Computed values

r2SCAN predicts that HfTiN$_2$ (R-3m, no. 166) has a density of states within about 0.4 eV of the Fermi level of 0.384 states/eV per atom.
HSE06 gives KAuSe$_2$ (P4/mbm, no. 127) ((100)-plane biaxial strain: -1%) a volume of 28.4 Å³/atom. In experiments on unstrained KAuSe2 (P4/mbm), the volume is 27.16 Å³/atom (diffraction).
rSCAN gives K$_2$AgOI (P4/mmm, no. 123) a calculated smallest direct gap of 2.572 eV.
HSE06 gives Ca$_3$AlN (Pm-3m, no. 221) a density of states within about 0.2 eV of the Fermi level of 0.517 states/eV per atom.
PBEsol0 gives RbSrCaO$_6$I (R3, no. 146) (at p = 5 GPa) a calculated smallest direct gap of 6.330 eV.
PET-OMat-S+D3(BJ) (machine-learned potential) gives KNaPb$_2$Br$_6$ (R3, no. 146) (+1.6% uniaxial strain parallel to [1-100]) an energy relative to the unstrained cell of 0.351 meV/atom and a uniaxial stress, positive in tension of 0.199 GPa.
LDA predicts that Sn2WMoSe8 (P3m1) (on the lattice of Sn2WMoS8) has a density of states within about 0.4 eV of the Fermi level of 0.302 states/eV per atom.
TPSS predicts that wurtzite BeS (at p = 8 GPa) has a calculated band gap of 3.57 eV. In the lab, BeS (F-43m) at ambient pressure shows a band gap of 5.5 eV.
r2SCAN+SOC gives CdTa$_3$B$_8$ (P6/mmm, no. 191) a volume of 10.5 Å³/atom.
r2SCAN gives NbCo$_2$Ni (P4/mmm, no. 123) a net magnetic moment of 0.22 μB/atom.
EAM (force field) gives Cu (+3.6% shear, axes [001] and [110]) an energy relative to the unstrained cell of 4.198 meV/atom and a shear stress of 3.111 GPa.
HSE06 predicts that Hf$_2$MnAu (P4/mmm, no. 123) (remark: without LO-TO splitting) has a highest zone-center phonon frequency of 243 cm-1.
r2SCAN predicts that SrMg$_2$Y (P4/mmm, no. 123) has a phonon-limited resistivity at 300 K of 46.3 μΩ cm.
EAM (force field) gives γ-CuTi-type TiAg (+2.4% shear, axes [100] and [001]) (remark: without LO-TO splitting) a highest zone-center phonon frequency of 259 cm-1.
PBEsol gives Mg3ZnGe2O8 (R-3m) (remark: without LO-TO splitting) a highest zone-center phonon frequency of 741 cm-1.
LDA gives SrMgAu$_2$ (P4/mmm, no. 123) a formation energy of -0.64 eV/atom.
r2SCAN gives In$_2$Al$_5$As$_6$Sb (R3m, no. 160) ((0001)-plane biaxial strain: -1.5%) a lowest optical phonon at the zone centre (negative if imaginary) of 27.78 cm⁻¹.
PBEsol predicts that MoNi$_5$ (P-62m, no. 189) has a bulk modulus of 251 GPa.
LDA predicts that AgAl$_3$As$_2$Se$_2$ (P-4m2, no. 115) has a lowest optical phonon at the zone centre (negative if imaginary) of 33.53 cm⁻¹.
PBEsol gives Pb$_6$SSe$_4$Te (P3m1, no. 156) a formation energy of -0.51 eV/atom.
vdW-DF-cx predicts that KCuS (Pnma, no. 62) has a calculated band gap of 1.84 eV.
PBEsol gives gamma-WO$_3$ (+2% uniaxial strain parallel to [010]) (remark: doubtful: the cells may differ in a second way, such as a distortion that only some of them made, so their differences needn't come from the stated change) an energy relative to the unstrained cell of 1.627 meV/atom and a uniaxial stress, positive in tension of 1.434 GPa.
PBEsol predicts that Co$_2$NiFe$_3$ (C2/m, no. 12) has a mean distance from Ni to its 12 nearest neighbours of 2.500 Å and a mean distance from Co to its 12 nearest neighbours of 2.510 Å.
HSE06 predicts that Cu$_3$AlGa$_2$O$_6$ (C2/m, no. 12) has a formation energy of -1.68 eV/atom.
SevenNet-l3i5 (machine-learned potential) gives TiTa2NbC4 (P4/mmm) a volume of 11.1 Å³/atom.
HISS predicts that Mo$_3$Ge (P4/mmm, no. 123) has a density of states within about 0.2 eV of the Fermi level of 0.519 states/eV per atom and a mean Fermi velocity of 6.069 10⁵ m/s.
PBEsol predicts that BaBiO$_2$I (I4mm, no. 107) (+4.5% shear, axes [100] and [001]) has a calculated smallest direct gap of 2.287 eV.
r2SCAN predicts that Sc$_2$NiAs (Amm2, no. 38) has a calculated band gap of 0.00 eV.
PBEsol predicts that K$_3$VO$_4$ (I-42m, no. 121) ((001)-plane biaxial strain: +2%) has an energy relative to the unstrained cell of 1.497 meV/atom and a mean in-plane stress, positive in tension of 0.570 GPa.
PBEsol predicts that Al3InP2AsSb (P1) (remark: doubtful) has a mean electron effective mass of 0.22 m_e.
AM05 predicts that Ir2PtNi (I-4m2) (+0.75% biaxial strain in the (001) plane) has a volume of 13.4 Å³/atom.
PET-OMAD-S (machine-learned potential) predicts that Hf$_3$TaC$_4$ (Pmmm, no. 47) (remark: without LO-TO splitting) has a highest zone-center phonon frequency of 671 cm-1.